Computed values

GW (G0W0 from PBEsol) run on hexagonal GaS (space group P-6m2) finished: theoretical direct gap Eg,dir = 2.547 eV [expt.: GaS (P63/mmc): smallest direct gap = 3.05 eV]